Computed values

Formula & Space group & System & Method & Remark & Computed bandgap energy [eV] & experiment \\
\hline
cubic Co4 Er1 Mn1 & F$\bar{4}$3m, cubic & - & HSE06 & - & 0.00 & - \\
orthorhombic Ga1 La1 Zn1 & Ima2, orthorhombic & constrained to the LaZnAl lattice & r2SCAN & - & 0.00 & - \\
LaAgCdSb2 & P3m1 & - & SCAN & - & 0.25 & - \\
rhombohedral S2 Se4 Zr3 & R3, rhombohedral & +2% strain along [0001], no Poisson relaxation & GFN1-xTB (tight binding) & doubtful: it relaxed to a cell whose proportions differ from the given one's by over 8% & 0.24 & - \\
monoclinic Al1 K2 Lu1 O4 & P2/m, monoclinic & - & HSE06 & - & 4.89 & - \\
tetragonal Al3 Ru4 W1 & I4/mmm, tetragonal & uniaxial [100] strain of -1.5% & r2SCAN+D3(BJ) & - & 0.00 & - \\
CsK2Bi & Fm-3m & on the lattice of CsK2Sb & r2SCAN & - & 1.15 & - \\
zinc-blende SiGe & - & - & HISS+SOC & - & 1.28 & Si0.5Ge0.5 (alloy, amorphous): optical gap 1.45 eV (film, hydrogenated a-Si,Ge:H, about 50 at.% Ge, glow discharge, Tauc plot) \\
rhombohedral S2 Zr1 & R$\bar{3}$m, rhombohedral & under biaxial strain of -1.5% in the (0001) plane & r2SCAN0 & - & 2.44 & unstrained S2 Zr1 (phase not stated): band gap 1.68 eV (indirect) \\
cubic Ba2 Ir1 O6 & Fm$\bar{3}$m, cubic & - & r2SCAN & - & 0.00 & - \\
monoclinic S3 Se1 Sn1 Zn2 & Cm, monoclinic & - & r2SCAN & - & 1.94 & - \\
PdNiIn & P4/nmm & on the lattice of PdNiGe & PBEsol & - & 0.00 & - \\
Al2NP & R3m & -2.4% biaxial strain in the (0001) plane & SCAN0 & - & 0.93 & - \\
tetragonal Bi1 In2 Ni4 Sb1 Ti4 & I$\bar{4}$, tetragonal & - & DSH & - & 0.19 & - \\
rhombohedral B2 O6 Pb1 Si1 & R$\bar{3}$, rhombohedral & - & r2SCAN+rVV10 & - & 4.99 & - \\
orthorhombic Cd1 Pb2 S3 & Immm, orthorhombic & under biaxial strain of -0.8% in the (001) plane & PBEsol & - & 0.34 & - \\
NbWMoC3 & Cm & - & HSEsol & - & 0.00 & - \\
cubic Ru1 Ti1 V2 & F$\bar{4}$3m, cubic & at 9 gigapascals & mBEEF & - & 0.00 & - \\
diamond cubic Si & Fd-3m & - & HSE06 & - & 1.19 & band gap 1.1 eV (crystalline) \\
In3Ga3SSe5 & Cm & +0.5% biaxial strain in the (001) plane & rVV10 & - & 0.21 & - \\
Cs3Cl2I & P-3m1 & - & HSEsol & - & 4.77 & - \\
Mo6GaSi & Pm-3 & - & HSE03 & - & 0.00 & - \\
In3GaAl3As7 & R3m & on the lattice of In3GaAl3Sb7 & r2SCAN & - & 0.00 & - \\
MgSe & R3m & - & HISS & - & 4.10 & MgSe (zinc blende, F-43m): band gap 4.05 eV (300 K) \\
tetragonal Al1 Ni7 & I4/mmm, tetragonal & under biaxial strain of -1.5% in the (100) plane & PBEsol+DMFT & - & 0.00 & - \\
Hf2SnS2Se4 & P3m1 & +3% biaxial strain in the (0001) plane & LDA & - & 0.42 & - \\
HfTiCN & R3m & - & vdW-DF2 & - & 0.00 & - \\
tetragonal Li1 O1 & P4$_{2}$/mnm, tetragonal & at 10 gigapascals & HSE06 & - & 5.73 & Li1 O1 (P63/mmc) at ambient pressure: optical gap 3.0 eV (powder, 295 K, UV/Vis diffuse reflectance) \\
Pd3Cu2In & P-6m2 & - & HSE03 & - & 0.00 & - \\
trigonal B3 P2 Sb1 & P3m1, trigonal & under biaxial strain of -0.5% in the (0001) plane & SCAN & - & 0.39 & - \\
RbCdP & P4/nmm & - & LDA (VWN) & - & 0.28 & - \\
rhombohedral Al1 Ge1 S1 & R$\bar{3}$m, rhombohedral & - & HSE06+D3(BJ) & - & 1.00 & - \\